Calculated properties

DD-r2SCANH gives orthorhombic BaSr3O8 [Pmm2] (strained +3.38% in shear between [001] and [100]) a calculated minimum direct band gap of 6.473 eV and a median energy of optical transitions of 13.61 eV.

MS2 gives bcc Pb (ε = +1% along [001], all other strain components zero) a calculated band gap of 0.00 eV. As measured, unstrained Pb (Fm-3m) has a band gap of 0 eV (a metal, no gap).

r2SCAN+rVV10 gives Mo2VReTe8 [Imm2] an electron effective mass of 1.00 m₀.

r2SCAN meta-GGA gives tetragonal HoY2O4I [P4/mmm] an electron effective mass of 0.85 m₀.

DFT (PBEsol) predicts that rhombohedral KNaSr2Cl6 [R3] (uniaxial strain ∥ [11-20]: +0.75%) has an average volume per atom of 30.5 Å3/atom.

PET-OMat-S (machine-learned potential) predicts that Cs2Cu2ZrTe4 [C222] (-2.25% biaxial strain in the (001) plane) has an average volume per atom of 33.6 Å3/atom.

rev-vdW-DF2 gives an atomically thin sheet of Sn2SeTe a valence band maximum below the vacuum level of 4.23 eV.

PET-OMAD-S (machine-learned potential) predicts that rhombohedral YRu [R-3m] has a Θ_D (elastic) of 230.1 K.

DFT (PBEsol) gives tetragonal Co2B [I4/mcm] (uniaxial strain ∥ [110]: -1%) an average DOS within approximately ±0.2 eV of the Fermi level of 1.020 states/eV per atom, a spin polarization P close to the Fermi level of -48.59 %, a maximum site-projected spin moment of 0.968 Bohr magnetons, an E(ε) − E(0) of 0.758 meV atom⁻¹ and a uniaxial normal stress (compression negative) of -3.300 GPa. When unstrained Co2B (tetragonal I4/mcm) is measured, the ordered moment is 0.76 μB (for Co, magnetization).

AM05 predicts that antifluorite K2O has an average volume per atom of 21.9 Å3/atom. In the lab, it shows a volume of 22.22 Å³/atom (diffraction).

DFT (PBEsol) gives tetragonal Sc5PdAl4 [P4/mmm] (same cell size and shape as Sc5PdGa4) (remark: doubtful) an average DOS within approximately ±0.2 eV of the Fermi level of 0.395 states/eV per atom.

DFT (PBEsol) gives orthorhombic La4NbSe2S [Fmmm] an average DOS within approximately ±0.4 eV of the Fermi level of 0.937 states/eV per atom.

HSE06 hybrid DFT gives monoclinic Cd4ZnHgSe5Te [Cm] (uniaxial strain ∥ [001]: -1.5%) a cell length a of 16.19 Å, a b of 4.358 Å, a lattice parameter c of 10.20 Å, a density of 5.923 g/cm³, an average nearest-neighbour interatomic distance of 2.615 Å and a smallest first-neighbour distance of mercury of 2.660 Å.

RPA@r2SCAN gives NbV5 [P-3m1] an E_form of 0.01 eV/atom.

HSE06 hybrid DFT gives Hf2ZrSiC4 [P3m1] (P3m1 order with 30% unlike pairs) an E_form of -0.24 eV/atom.

r2SCAN+D3(BJ) gives tetragonal Ag2Bi2O2SSe [P4mm] an average volume per atom of 18.1 Å3/atom.